Ru3O4 in Fd-3m, lattice parameters set to Fe3O4 values by GGA-PBEsol -> net magnetic moment 0.10 μB per atom
H2NiO2 in P-3m1 by r²SCAN -> largest spin moment on one atom 1.716 μB [experimental value: ordered moment = 2 μB (beta, brucite type, powder, for Ni, neutron diffraction)]
SnGeO4 in P21/c, (001) in-plane biaxial strain of +1% by MACE-MPA-0 (machine-learned potential) -> volume 11.2 Å³ per atom
hafnia, sheet, in-plane strain: -1.2%, biaxial by WC -> calculated band gap 4.73 eV
ScZn2CuSe4 in I-42m by GGA-PBE -> volume 24.3 Å³ per atom
GaAlOs4O8 in F-43m by PET-OMat-S (machine-learned potential) -> volume 11.8 Å³ per atom
Cu2AuBr3 in P3m1, lattice parameters set to AuCu2Cl3 values by GGA-PBEsol (remark: doubtful: the gap is so narrow that the bands may be crossed or inverted) -> calculated smallest direct gap 0.112 eV
PbIn2GeO4 in P-3m1, at 4 GPa by GGA-PBE -> volume 16.4 Å³ per atom